Calculated properties

ordered Zn0.5Cd0.5S0.5Se0.25Te0.25 (C2) by PET-OMat-S (machine-learned potential) -> mean atomic volume 26.2 A^3/atom
BaCa2Zn2CdSn (R3m) by r²SCAN -> mean atomic volume 29.1 A^3/atom
MnCoPd2Ni8 (P-1) by r²SCAN -> mean atomic volume 11.6 A^3/atom
Co7In (Fm-3m), at 2.5 GPa by PBEsol -> mean atomic volume 11.3 A^3/atom
ordered Mg0.6Cd0.2Hg0.2Se0.2Te0.8 (Cm) by GAM -> mean atomic volume 35.4 A^3/atom
lithium barium orthosilicate (I-42m), -2% biaxial strain in the (100) plane by PET-OMat-S (machine-learned potential) -> mean atomic volume 12.5 A^3/atom; vs experiment: unstrained Li2BaSiO4 (P63cm): volume 12.55 Å³/atom (298 K, diffraction)
Sr3MgO (Pm-3m) by LDA+U -> mean atomic volume 27.6 A^3/atom
Re3Cr2 (P4/mmm) by r²SCAN -> mean atomic volume 13.4 A^3/atom
TiSn2S6 (R-3) by HSE06+D3(BJ) -> mean atomic volume 20.8 A^3/atom
ordered Ba0.5Ca0.5Te (P4/mmm) by SCAN -> mean atomic volume 38.9 A^3/atom
Ca2Ir2Al (Immm), +1.5% uniaxial strain along [001] by r²SCAN -> mean atomic volume 20.7 A^3/atom
ZrNb3Se8 (R-3m), -1.2% biaxial strain in the (0001) plane by GFN1-xTB (tight binding) (remark: doubtful: it relaxed to a cell whose proportions differ from the given one's by over 8%) -> mean atomic volume 18.9 A^3/atom
europium (P6_3/mmc) by HSE12s -> mean atomic volume 53.0 A^3/atom; vs experiment: Eu (Im-3m): volume 47.13 Å³/atom (5 K, diffraction)
Co2SiGe (P21) by r²SCAN -> mean atomic volume 11.3 A^3/atom
IrPd2Ge4 (P-1), +2% uniaxial strain along [001] by PET-MAD-S 1.6 (machine-learned potential) -> mean atomic volume 17.0 A^3/atom
Ti2ZrSe4Te2 (P-3m1) by r²SCAN+D3(BJ) -> mean atomic volume 25.0 A^3/atom